DFT results

LDA run on alpha-Ta5Si3 (I4/mcm), +1% biaxial strain in the (001) plane, other dimensions held finished: density of states within about 0.4 eV of the Fermi level = 0.369 states/eV per atom, mean in-plane stress, positive in tension = 5.422 GPa
LDA (VWN) run on Au₂Te₂Se, freestanding sheet finished: computed band gap = 0.00 eV
PET-OMat-S (machine-learned potential) run on lutetium thallium selenide (LuTlSe₂) (R3̄m, rhombohedral), in the unit cell of ScTlSe₂ (remark: without LO-TO splitting) finished: highest zone-center phonon = 172 cm⁻¹
GFN1-xTB (tight binding) run on gold carbide (AuC₆) (P6/mmm, hexagonal), at 12 GPa finished: density of states within about 0.2 eV of the Fermi level = 0.288 states/eV per atom
PBE run on FePtMn intermetallic (Imm2, orthorhombic) (remark: not the ground state) finished: mean Fermi velocity = 3.430 10⁵ m/s, largest spin moment on one atom = 3.308 μB
PW91 run on RbTl₂Bi intermetallic (Fm3̄m, cubic) finished: volume = 35.7 Å³ per atom
rev-vdW-DF2 run on hafnium titanium niobium nitride (HfTi₂NbN₄) (P2/m, monoclinic) finished: formation energy = -1.81 eV per atom
HSE06@PBE run on LaLuAl2O6 (I-42m) finished: computed band gap = 5.64 eV
r2SCAN run on SrTi2PbO6 (P4/mmm), at 2 GPa finished: volume = 12.0 Å³ per atom
SevenNet-l3i5+D3(BJ) (machine-learned potential) run on ordered In₀.₅Ga₀.₂₅Al₀.₂₅P (P1, triclinic), Cm site ordering, fraction of unlike pairs = 54% finished: energy relative to the Cm order with 46% unlike pairs = -13.40 meV/atom
PBE run on Cr₄PtC₂P (Ibam, orthorhombic) finished: computed gap between filled and empty bands at the mesh's k-points, which can be wider than the band gap (0 if under 0.1 eV) = 0.00 eV
MACE-MPA-0 (machine-learned potential) run on CoNi₇Al₈ intermetallic (Pmmm, orthorhombic), under biaxial strain of +1% in the (001) plane, other dimensions fixed finished: energy relative to the unstrained cell = 2.674 meV/atom, mean in-plane stress, positive in tension = 3.487 GPa
PBEsol run on B2 CoFe, uniaxial strain ∥ [110]: -2% finished: density of states within about 0.2 eV of the Fermi level = 0.738 states/eV per atom, mean Fermi velocity = 3.387 10⁵ m/s, spin polarisation near the Fermi level = -62.19 %, largest spin moment on one atom = 2.695 μB, energy relative to the unstrained cell = 3.995 meV/atom, uniaxial stress, positive in tension = -5.136 GPa; vs measured: unstrained CoFe (Pm-3m): ordered moment = 2.9 μB (for Fe, ordered alloy, neutron diffraction and magnetometer)
PBEsol run on zirconium niobium germanide (ZrNbGe₂) (Immm, orthorhombic) (remark: doubtful: it includes the strain energy of another functional's geometry) finished: formation energy = -0.48 eV per atom
PBE run on ordered Mg₀.₅Zn₀.₅F₂ (Cmmm, orthorhombic) finished: lowest optical phonon at the zone centre (negative if imaginary) = 78.41 cm⁻¹, mean electronic relative permittivity = 2.218
MACE-MPA-0 (machine-learned potential) run on TaWMoRu (F-43m), +1% biaxial strain in the (001) plane finished: energy relative to the unstrained cell = 3.884 meV/atom, mean in-plane stress, positive in tension = 3.908 GPa
r2SCAN run on LaMnSi (P4/nmm) (remark: doubtful: it includes the strain energy of another functional's geometry) finished: formation energy = -0.48 eV per atom
PBE run on Si₂AlMo₂N₅ (R3m, rhombohedral) finished: density of states within about 0.2 eV of the Fermi level = 0.208 states/eV per atom
PET-OMAD-S (machine-learned potential) run on tungsten phosphide (WP) (I4₁md, tetragonal), in the unit cell of TaP (remark: doubtful: differences from other cells or methods may come from unequal k-meshes, smearings or other settings) finished: shear modulus (Hill average) = 77.38 GPa, Young's modulus (Hill average) = 201.7 GPa, elastic constant C11 = 254.9 GPa, elastic constant C12 = 144.0 GPa, elastic constant C13 = 125.9 GPa, elastic constant C33 = 239.4 GPa
r2SCAN run on In2GaP3 (Cm), P1 order finished: computed band gap = 1.33 eV
r2SCAN run on CuAl₃ intermetallic (P4/mmm, tetragonal) finished: volume = 14.6 Å³ per atom
PET-MAD-S 1.6 (machine-learned potential) run on yttrium scandium gallium nitride (YSc₂Ga₂N₅) (I4mm, tetragonal) finished: formation energy = -1.25 eV per atom
LDA run on rutile stannic oxide, under biaxial strain of +2% in the (110) plane, other dimensions fixed (remark: without LO-TO splitting) finished: highest zone-center phonon = 710 cm⁻¹; vs measured: unstrained SnO2 (rutile, P42/mnm): highest zone-centre phonon = 779.5 cm⁻¹ (powder, 80 K, Raman spectroscopy)
rVV10 run on ordered W₀.₅Mo₀.₅S₃ (Amm2, orthorhombic), biaxial ε_∥ = +3%, (001) plane finished: density of states within about 0.2 eV of the Fermi level = 0.281 states/eV per atom, energy relative to the unstrained cell = 9.200 meV/atom, mean in-plane stress, positive in tension = 1.851 GPa
PBE run on TaSn intermetallic (P3̄m1, trigonal) finished: mean Fermi velocity = 3.776 10⁵ m/s
SevenNet-0 (machine-learned potential) run on barium sodium ruthenium oxide (Ba₂NaRuO₆) (Fm3̄m, cubic) (remark: without LO-TO splitting) finished: highest zone-center phonon = 688 cm⁻¹
PBEsol run on B2 NiAl (Pm-3m), -2% uniaxial strain along [111] (remark: without LO-TO splitting) finished: highest zone-center phonon = 334 cm⁻¹
MACE-MPA-0 (machine-learned potential) run on indium copper oxide (InCu₇O₄) (C2/m, monoclinic) finished: bulk modulus = 66 GPa
PET-OMAD-S (machine-learned potential) run on ZrVTa₂Ti₂C₆ (P3m1, trigonal), biaxial ε_∥ = -1%, (0001) plane finished: energy relative to the unstrained cell = 3.435 meV/atom, mean in-plane stress, positive in tension = -5.324 GPa
PBEsol run on PtAuSn8 (C222) (remark: doubtful: it includes the strain energy of another functional's geometry) finished: formation energy = -0.23 eV per atom
PBE run on NaCl-type lithium hydride, biaxial ε_∥ = +2%, (001) plane finished: mean electronic relative permittivity = 4.365, long-wavelength refractive index (mean over directions) = 2.089, birefringence (extraordinary less ordinary index) = -0.044; vs measured: unstrained LiH (Fm-3m): electronic permittivity = 3.61, refractive index = 1.9 (prism indices at 436-589 nm extrapolated to infinite wavelength)
PET-OMAD-S (machine-learned potential) run on ordered Mg₀.₂₅Zn₀.₇₅S₀.₅Se₀.₅ (P3m1, trigonal) finished: volume = 21.6 Å³ per atom